First-principles data

We ran sX-LDA on Cu2BaO2 (space group I4_1/amd, #141) (+3% shear strain between [100] and [001]) and found that its calculated bandgap energy is 3.0 eV.
When Hg2Cd2SeSTe2 (space group Pm, #6) is calculated with hybrid DFT (HSE06), the calculated bandgap energy is 0.6 eV.
When YNiRh (space group P-6m2) is calculated with HISS, the calculated bandgap energy is 0.0 eV.
We ran SOGGA11-X on Ba2AgP (space group R3m) and found that its calculated bandgap energy is 2.5 eV.
In experiments on unstrained MoP (P-6m2), the band gap is 0 eV (a metal, no gap). When MoP (space group P-6m2, #187) (+1.5% shear strain between [11-20] and [1-100]) is calculated with PBEsol+DMFT, the calculated bandgap energy is 0.0 eV.
When CrTi2N (space group P-3m1, #164) is calculated with PBEsol+SOC, the calculated bandgap energy is 0.0 eV.
When GaZrSc2O (space group P4/mmm, #123) is calculated with hybrid DFT (HSE06), the calculated bandgap energy is 0.0 eV.
We ran TASK on ThCaBr6 (space group C2/m, #12) and found that its calculated bandgap energy is 4.6 eV.
When AgCs2Cl7 (space group I4/mmm, #139) (+0.8% uniaxial strain along [001]) is calculated with hybrid DFT (HSE06), the calculated bandgap energy is 1.8 eV.
We ran hybrid DFT (HSE06) on PtSi4C4Sn (space group P3m1, #156) (+1.5% biaxial strain in the (11-20) plane) and found that its calculated bandgap energy is 0.0 eV.
We ran r2SCAN+SOC on Co4N (space group Pm-3m, #221) (+1.5% biaxial strain in the (111) plane) and found that its calculated bandgap energy is 0.0 eV.
When SnCu2La2 (space group Cmmm, #65) is calculated with hybrid DFT (HSE06), the calculated bandgap energy is 0.0 eV.
When Mn2Ge (space group P6_3/mmc, #194) (-0.5% biaxial strain in the (0001) plane) is calculated with rev-vdW-DF2, the calculated bandgap energy is 0.0 eV.
We ran MS-B86bl on CsNaSeO4 (space group I-4, #82) and found that its calculated bandgap energy is 4.3 eV.
Experiment gives unstrained BN (hexagonal, P63/mmc) a band gap of 5.9 eV (direct). We ran GW (G₀W₀@HSE06) on h-BN (+1.2% uniaxial strain along [1-100]) and found that its calculated bandgap energy is 6.3 eV.
When Al9WTa2 (space group Fmmm, #69) is calculated with DFT (r2SCAN), the calculated bandgap energy is 0.0 eV.
Experimentally, AlN (2H, P63mc) has a band gap of 6.2 eV (direct). We ran HISS on AlN (space group Fm-3m) and found that its calculated bandgap energy is 7.0 eV.
When FeCrW2 (space group Fm-3m, #225) is calculated with hybrid DFT (HSE06), the calculated bandgap energy is 0.0 eV.
Measurements on WO3 (P21/c) find a band gap of 2.8 eV (n-type). We ran WC on cubic WO3 (+6.75% shear strain between [001] and [110]) and found that its calculated bandgap energy is 0.6 eV.
We ran PBEsol+DMFT on MoW2Ta (space group Pm, #6) and found that its calculated bandgap energy is 0.0 eV.
When TaGaBa2O6 (space group Fm-3m, #225) (on the lattice of Ba2InTaO6) is calculated with TASK, the calculated bandgap energy is 4.6 eV.
We ran hybrid DFT (HSE06) on AuCa2As (space group Fm-3m, #225) and found that its calculated bandgap energy is 0.4 eV.
We ran HSE03 on AuCrSe4 (space group P2/m, #10) and found that its calculated bandgap energy is 0.4 eV.
When CoIrMoW (space group Pmmm, #47) (+2.4% biaxial strain in the (001) plane, other dimensions held) is calculated with HISS, the calculated bandgap energy is 0.0 eV.